DFT results

According to r2SCAN, tetragonal CaB₅As (P4mm) has a formation energy of -0.03 eV per atom.
According to HSE06, monoclinic Na₃LuTiO₅ (sodium lutetium titanium oxide) (C2) has an energy relative to the most stable decomposition products of 35 meV/atom.
At the PBEsol level, trigonal LuYCu₂Sn₂ intermetallic (P3m1) shows a resistivity ρ at 300 K of 19.3 micro-ohm cm.
At the r2SCAN level, rhombohedral Na₃PO₃S (R3c) shows a formation energy of -2.02 eV per atom.
According to r2SCAN+rVV10, for the best-conducting or the mean polarisation, tetragonal LiBaBiTe (lithium barium bismuth telluride) (I4/mmm) has a lowest plasmon energy (best-conducting or mean polarization) of 2.13 eV.
According to HSE06, monoclinic ScTaS₄ (scandium tantalum sulfide) (P2/c) has a computed direct band gap of 1.73 eV.
According to PBEsol, LiScSi (P4/nmm) has an ω_log of 22.8 meV and a λ⟨ω²⟩ of 134 meV².
According to r2SCAN, orthorhombic BaSr₂ intermetallic (Cmcm) has a computed bandgap energy of 0.00 eV.
At the GW (G0W0 from r2SCAN) level, defect chalcopyrite CdAl₂S₄ shows a computed bandgap energy of 4.60 eV. In experiments on it, the band gap is 3.94 eV (single crystal, 85 K, transmittance and reflectance).
At the HSE06 level, hexagonal LiAlC (lithium aluminum carbide) (P6₃mc) shows a computed bandgap energy of 2.46 eV.
At the r2SCAN level, cubic GaGe₄Si₃ (P-43m) (spin polarisation off) shows a density of 4.24 g cm⁻³, a cohesive energy of 3.97 eV per atom and a D(EF) of 0.348 per eV per atom.
According to GW (G0W0 from r2SCAN), hexagonal HgAs₂O₆ (P6₃/mcm) (start: r²SCAN) has a computed bandgap energy of 3.31 eV.
At the DD-r2SCANH with spin-orbit coupling level, orthorhombic PbZrS₃ (lead zirconium sulfide) (Pnma) shows a computed bandgap energy of 1.48 eV.
According to r2SCAN+rVV10, hexagonal NaPtSb (sodium platinum antimonide) (P6₃mc) has an electric field gradient Vzz at the Sb site of 24.26 10²¹ V/m², an asymmetry parameter of the electric field gradient at the antimony site of 0.00 and a highest ¹²¹Sb NQR frequency of 95.6 MHz.
At the r2SCAN level, K2TeI2Cl4 (C2/m) shows an electronic part of the relative permittivity (εel) of 3.73.
According to r2SCAN, tetragonal Li₂Cd₂Zn intermetallic (P4/m) has a width of the spectral range with hyperbolic behavior of 0.00 eV, a metric chroma (C*) of 3, a L* of 90, a CIE a* of -1, a yellowness (b*) of -2 and a minimum plasma energy over polarizations of 6.63 eV.
According to r2SCAN, monoclinic Sr₂BiSbO₆ (P2₁/c) has a density of 6.80 g cm⁻³, an energy relative to the most stable decomposition products of 5 meV/atom and a cohesive energy of 4.78 eV per atom.
According to PBEsol, trigonal PbIn₂Zr₂S₄ (lead indium zirconium sulfide) (P-3m1) has a net spin moment of 0.00 Bohr magnetons per atom.
According to r2SCAN, orthorhombic Pa₃Ir intermetallic (Pnma) has a net spin moment of 0.00 Bohr magnetons per atom.
According to r2SCAN, trigonal TbZnSbTe (P3m1) has a formation energy of -0.95 eV per atom.
According to r2SCAN, tetragonal Na₃BaNiGe (sodium barium nickel germanide) (P4/nmm) has a computed bandgap energy of 0.00 eV.
At the r2SCAN level, CuZn3 (Pmm2) shows a density of 8.19 g cm⁻³, an energy relative to the most stable decomposition products of 15 meV/atom, a cohesive energy of 2.15 eV per atom and a D(EF) of 0.21 per eV per atom.
At the rev-vdW-DF2 level, HfGeTe (P4/nmm) shows a computed bandgap energy of 0.00 eV.
According to r2SCAN, monoclinic CsGaCr₂O₈ (cesium gallium chromium oxide) (C2/m) has a formation energy of -1.98 eV per atom.